First-principles data

Within r2SCAN meta-GGA, GdPd6Ag (P4/mmm) is found to have a volume per atom of 16.5 Å³/atom.
Within HSE06 hybrid DFT, Cs3AgTe2 (R-3c) is found to have a computed band gap Eg of 2.65 eV.
titanium trichloride (C2/m) was studied in r2SCAN+rVV10, where its computed band gap Eg equals 0.69 eV.
Sr2MnMoO6 (I4/m) was studied in r2SCAN meta-GGA, where its total magnetic moment per atom equals 0.00 μ_B/atom.
Within r2SCAN meta-GGA, Si4P3H7 (P31m) is found to have a theoretical density of 1.12 g/cm³ and an atomisation energy per atom of 3.29 eV/atom.
Within r2SCAN meta-GGA, CoIn (P6/mmm) is found to have a theoretical density of 8.13 g/cm³, an atomisation energy per atom of 3.55 eV/atom and a total DOS at the Fermi energy of 0.526 per eV per atom.
Within r2SCAN meta-GGA, MnRuOsSb (F-43m) is found to have a bulk modulus of 226 GPa.
Within r2SCAN meta-GGA, Ca2(BF4)3Cl (C2221) is found to have a volume per atom of 14.9 Å³/atom.
SrCu2GeS4 (I-42m) was studied in AFQMC on cohesion (with the RPA's size correction), where its auxiliary-field QMC cohesive energy E_coh equals 4.06 eV/atom and its fraction of the cohesive energy due to electron correlation equals 42 %.
RbBe2PS (Amm2) was studied in r2SCAN meta-GGA, where its theoretical density equals 2.78 g/cm³ and its decomposition energy ΔEd (compound minus competing phases) equals 37 meV/atom.
Within r2SCAN+U, RbFe(SO4)2 (P-3) is found to have a total magnetic moment per atom of 0.00 μ_B/atom.
Rh2HfSn (Fm-3m) was studied in DFT (PBE), where its volume per atom equals 17.2 Å³/atom.
Within HSE06 hybrid DFT, Tl2SiP2 (Ibam) is found to have a computed band gap Eg of 0.00 eV.
Within r2SCAN meta-GGA, TlBeF4 (P-3) is found to have an E_f of -2.73 eV/atom.
BaSb2O4 (C2221) was studied in r2SCAN+rVV10, where its volume per atom equals 17.6 Å³/atom.
sodium beryllate (Ibam) was studied in r2SCAN meta-GGA, where its volume per atom equals 10.1 Å³/atom. In experiments on Na2BeO2 (P21), the volume is 11.89 Å³/atom (diffraction).
RbK2AlP2 (Ibam) was studied in HSEsol, where its total magnetic moment per atom equals 0.00 μ_B/atom.
Within r2SCAN meta-GGA, KVAs (P4/nmm) is found to have an E_f of -0.54 eV/atom.
K2InIO6 (R3) was studied in DFT (PBE), where its volume per atom equals 16.5 Å³/atom.
MnMoN2 (Pbcm) was studied in r2SCAN meta-GGA, where its bulk modulus equals 252 GPa.
Ge3Si7O20 (I-4) was studied in r2SCAN meta-GGA, where its volume per atom equals 15.0 Å³/atom.
Within DFT (PBEsol), ScRh3B (Pmmm) is found to have a theoretical density of 8.93 g/cm³ and a total DOS at the Fermi energy of 0.73 per eV per atom.
Within HSE06 hybrid DFT, LiSrAs (Pnma) is found to have a computed band gap Eg of 1.72 eV.
Within r2SCAN+U, Cr5F13 (C2/m) is found to have a volume per atom of 12.8 Å³/atom.
Within r2SCAN meta-GGA, Li4ZnIrO6 (C2) is found to have a maximum local magnetic moment of 1.14 Bohr magnetons, a saturation magnetization of 0.00 T and an E(lowest non-FM order) − E(FM) of -42 meV per magnetic atom.
Within r2SCAN meta-GGA, MgAl2SiAs4 (I-4) is found to have a theoretical density of 3.64 g/cm³, a decomposition energy ΔEd (compound minus competing phases) of 34 meV/atom and an atomisation energy per atom of 3.62 eV/atom.
Within r2SCAN+rVV10, Pb4Te3Se (R3m) is found to have a volume per atom of 33.4 Å³/atom.
Within r2SCAN+rVV10, K2SbAs3Te2 (P1) is found to have a total magnetic moment per atom of 0.00 μ_B/atom.
Within HSE06 hybrid DFT, Hg4OF2 (Cc) is found to have a computed band gap Eg of 1.97 eV.
tungsten(III) chloride (P63/mcm) was studied in r2SCAN+U, where its maximum local magnetic moment equals 1.86 Bohr magnetons and its saturation magnetization equals 0.00 T.
Within DFT (PBE), CsAu5Se3 (Ibam) is found to have a total magnetic moment per atom of 0.00 μ_B/atom.
Li3ScTiS5 (Cm) was studied in vdW-DF3-opt2, where its theoretical density equals 2.74 g/cm³ and its decomposition energy ΔEd (compound minus competing phases) equals 24 meV/atom.